Benchmark for Li3Al(BO3)2 (P-1)

Volume: calculated: r2SCAN meta-GGA 9.49 Å³/atom | experiment: 9.58 Å³/atom (diffraction)
Static dielectric constant: calculated: r2SCAN meta-GGA 5.97 | experiment: 4.9 (ceramic, at 16.9 GHz, sintered at 700 C); 4.2 (ceramic, at 16.8 GHz, sintered at 650 C)
Density: calculated: r2SCAN meta-GGA 2.41 g/cm³ | experiment: 2.388 g/cm³ (calculated from X-ray cell, X-ray diffraction)